First-principles data

Within SevenNet-0 (machine-learned potential), Cu3TeS3Cl (R3m) (+0.8% biaxial strain in the (0001) plane) is found to have a volume of 20.7 Å³ per atom. Experiment gives unstrained Cu3TeS3Cl (R3m) a volume of 20.25 Å³/atom (diffraction). Within MACE-MPA-0+D3(BJ) (machine-learned potential), ZnCd2MgTe4 (Cm) is found to have a volume of 32.9 Å³ per atom. MoWS3Te (P3m1) (biaxially strained by +3% in the (0001) plane) was studied in PET-MAD-S 1.6+D3(BJ) (machine-learned potential), where its volume equals 20.5 Å³ per atom. trigonal tellurium (P3_221) (uniaxially strained by +2.4% along [0001]) was studied in PBE+D3(BJ), where its volume equals 32.1 Å³ per atom. In experiments on unstrained Te (P3121), the volume is 34.00 Å³/atom (diffraction).